Calculated properties

monoclinic GeSi5N8 (space group Pm), (010) in-plane biaxial strain of +1.2%
functional: GFN1-xTB (tight binding)
reciprocal of the direction-averaged inverse hole effective mass: 1.898 m_e
strain energy: 3.935 meV/atom
mean biaxial stress (tension positive): 4.483 GPa

orthorhombic PtSi (space group Pnma), +1% uniaxial strain along [010]
functional: GGA-PBEsol
calculated band gap: 0.00 eV
experimental value: unstrained PtSi (B31, Pnma): band gap 0 eV (a metal, no gap)

hexagonal SiC (space group P63/mmc), uniaxially strained by +1% along [11-20]
functional: LDA
min. optical phonon freq. at Γ (imag. as negative): 164.8 cm^-1

orthorhombic PdCo (space group Cmmm), uniaxially strained by -1% along [001]
functional: MACE-MPA-0 (machine-learned potential)
strain energy: 0.440 meV/atom
uniaxial normal stress (compression negative): -1.058 GPa

MoW2S6, two-dimensional crystal, uniaxially strained by +1.2% along a shortest lattice vector
functional: HSE03
valence band maximum below the vacuum level: 6.10 eV

hexagonal Zr3TaC4 (space group P-6m2)
functional: GGA-PBE
V/N: 14.7 Å^3/atom

rhombohedral NiO (space group R-3m), (11-20) in-plane biaxial strain of -1.2%
functional: GGA-PBEsol
calculated band gap: 0.69 eV
experimental value: unstrained NiO (R-3m): band gap 3.5 eV (4 K, optical reflectivity)

rhombohedral MnBiO3 (space group R3m)
functional: LDA
calculated band gap: 0.00 eV
experimental value: MnBiO3 (monoclinic distorted perovskite, C2/c): band gap 0.9 eV (powder, soft X-ray emission and absorption)

tetragonal CdZnTe2 (space group P-4m2)
functional: GGA-PBE
remark: without LO-TO splitting
highest-frequency Γ mode without LO–TO splitting: 162 cm^-1

Cu (space group Fm-3m)
functional: GGA-PBE
mass per unit volume: 8.730 g/cc
mean nearest-neighbour (NN) spacing: 2.576 angstrom
lattice constant a: 3.643 angstrom
⟨d⟩ from the Cu site to its 12 NNs: 2.576 angstrom
experimental value: density 8960 kg/m³ (at STP), a = 3.61 Å (fcc, 298 K)

ReNbS4, two-dimensional crystal, +4.8% equibiaxial in-plane strain
functional: HSE06@PBE
E_vac − E_CBM: 4.73 eV

SnZnSe2 (space group I4/mcm)
functional: GGA-PBE
heat of formation: -0.03 eV/atom

orthorhombic SiPBr (space group Ima2), uniaxially strained by +3% along [001]
functional: GW (G0W0 from PBEsol)
calculated band gap: 1.95 eV

Mo2SSe2Te (space group P21/m), +2.4% biaxial strain in the (001) plane
functional: r2SCAN+D3(BJ)
longest center-to-vertex distance in the Te coordination polyhedron: 2.735 angstrom
relative change in the (001) interplanar spacing: -1.679 %

Hf2ZrWC4 (space group C2/m), -0.5% biaxial strain in the (100) plane
functional: r²SCAN
V/N: 11.8 Å^3/atom

rhombohedral Al2PAs (space group R3m)
functional: GW (G0W0 from PBE)
calculated band gap: 2.08 eV

trigonal GaInN2 (space group P3m1), at the lattice parameters of InAlN2
functional: GGA-PBEsol
mean nearest-neighbour (NN) spacing: 1.970 angstrom
⟨d⟩ from the Ga site to its 4 NNs: 1.972 angstrom

rhombohedral Cd5S4Se (space group R3m)
functional: GGA-PBE
V/N: 26.8 Å^3/atom

α-Sn
functional: PBE+D3(BJ)
V/N: 35.5 Å^3/atom
experimental value: volume 34.19 Å³/atom (diffraction)

tetragonal K2BrI (space group P4/mmm)
functional: GGA-PBE
remark: doubtful
reciprocal of the direction-averaged inverse hole effective mass: 0.934 m_e

tetragonal Ru3Nb2Ta (space group P4/mmm), (100) biaxial strain, ε∥ = -3.6%, ε⊥ = 0
functional: PW91
DOS near EF (about ±0.2 eV): 1.004 states/eV per atom

monoclinic ZrHfSe2Te2 (space group P2/m)
functional: GGA-PBEsol
V/N: 26.8 Å^3/atom

monoclinic Fe5VO8 (space group C2/m)
functional: PBE+U
heat of formation: -1.78 eV/atom

monoclinic In2ScYN4 (space group Cm), +3% shear deformation between [001] and [010]
functional: r²SCAN
conduction-band effective mass: 0.18 m_e